First-principles data

formula & symmetry & case & theory & remark & result & measured \\
\hline
orthorhombic yttrium rhodium carbide YRhC2 & #38 & - & PBEsol+DMFT & - & largest lasting moment of a d shell in the paramagnet 0.000 μB; largest instantaneous moment of a d shell 1.249 μB; mass enhancement of the quasiparticles 1.046 & - \\
orthorhombic intermetallic Ba2PtZn & #38 & constrained to the Sr2PtZn lattice & GGA-PBEsol & - & electron-phonon coupling constant λ 0.567; electrons' mean free path at 300 K 3.419 nm & - \\
rhombohedral intermetallic PdPt2Bi2 & #166 & - & OFR2 & - & volume 21.0 Å³/atom & - \\
tetragonal intermetallic MgPtAl5 & #123 & - & HSE06 & doubtful: it includes the strain energy of another functional's geometry & formation energy -0.40 eV/atom & - \\
tetragonal Hf2V2CN3 & #123 & - & r2SCAN-L & doubtful & formation energy -1.33 eV/atom & - \\
B1 NaBr & - & 6 GPa & PET-OMat-S+D3(BJ) (machine-learned potential) & - & volume 21.6 Å³/atom & NaBr (Fm-3m) at ambient pressure: volume 26.65 Å³/atom (305 K, diffraction) \\
Sc4Se5S & Pm & - & PET-MAD-S 1.6 (machine-learned potential) & without LO-TO splitting & highest zone-center phonon 335 cm-1 & - \\
tetragonal SrSeO4 & #88 & (001) biaxial strain, ε = -1.5% & PET-MAD-S 1.6 (machine-learned potential) & - & volume 13.6 Å³/atom & unstrained SrSeO4 (P21/c): volume 14.52 Å³/atom (diffraction) \\
orthorhombic intermetallic Cs4Cu3Ag & #25 & (001) biaxial strain, ε = +1% & r²SCAN & - & energy relative to the unstrained cell 0.508 meV/atom; mean in-plane stress, positive in tension 0.199 GPa & - \\
tetragonal magnesium cadmium zinc sulfide Mg2CdZn2S5 & #119 & +3% (001) biaxial strain, out-of-plane dimension fixed & DD-RSH-CAM & - & calculated smallest direct gap 3.868 eV & - \\
brookite TiO2 & - & +1.6% uniaxial deformation along [001] & Buckingham (force field) & - & volume 10.6 Å³/atom & unstrained TiO2 (Pbca): volume 10.72 Å³/atom (diffraction) \\
Sr2GeSiN4 & I-4 & on the lattice of Ca2GeSiN4 & HSE06+BSE & - & binding energy of the lowest direct exciton 0.552 eV; energy of the lowest bright exciton 4.769 eV; refractive index at 589 nm with excitons 2.316 & - \\
monoclinic magnesium beryllium oxide Mg2BeO3 & #9 & - & HSEsol+SOC & - & calculated band gap 5.92 eV & - \\
rhombohedral lead tin telluride PbSnTe2 & #160 & - & HSE06 & - & calculated smallest direct gap 1.369 eV & - \\
rhombohedral lithium iridium selenide LiIrSe2 & #166 & (11-20) biaxial strain, ε = +1.5% & GLLB-SC & - & calculated band gap 1.46 eV & - \\
trigonal SrSnTeO6 & #149 & - & GGA-PBEsol & - & lowest optical phonon at the zone centre (negative if imaginary) 124.3 cm⁻¹; mean electronic relative permittivity 3.522; long-wavelength refractive index (mean over directions) 1.877; birefringence (extraordinary less ordinary index) -0.187 & - \\
hexagonal Nb3CN2 & #189 & - & r²SCAN & - & resistivity at 300 K 27.2 μΩ cm & - \\
Mn3FeRu2Ni3Ga3 & Imm2 & - & SCAN+rVV10 & doubtful: it includes the strain energy of another functional's geometry & energy of mixing from MnRuNiGa and MnFeNiGa in the F-43m structure -3.551 meV/atom & - \\
monoclinic NiSnSeS2 & #12 & - & r2SCAN+rVV10 & - & electron effective mass 0.42 m_e & - \\
rhombohedral GaAlNAs & #160 & - & GGA-PBEsol & - & lattice constant a 3.499 Å; lattice constant c 18.09 Å; density 4.822 g/cm³; mean distance to the nearest neighbour 2.085 Å; shortest distance from Ga to its first shell of neighbours 1.973 Å; longest distance from Ga to its first shell of neighbours 1.973 Å & - \\
La2Rh & P-3m1 & - & HSE06 & - & density of states within about 0.2 eV of the Fermi level 0.800 states/eV per atom; mean Fermi velocity 4.449 10⁵ m/s; shear modulus (Hill average) 11.10 GPa; Young's modulus (Hill average) 28.44 GPa; elastic constant C11 60.46 GPa; elastic constant C12 21.43 GPa & - \\
orthorhombic intermetallic YRhAuIn & #47 & - & rev-vdW-DF2 & - & calculated band gap 0.00 eV & - \\
Ni6CoSb & P-6m2 & - & HSE06 & - & density of states within about 0.2 eV of the Fermi level 0.398 states/eV per atom; spin polarisation near the Fermi level -36.72 %; largest spin moment on one atom 2.240 μB & - \\
tetragonal intermetallic MgLaY & #107 & - & rVV10 & - & density of states within about 0.4 eV of the Fermi level 1.243 states/eV per atom & - \\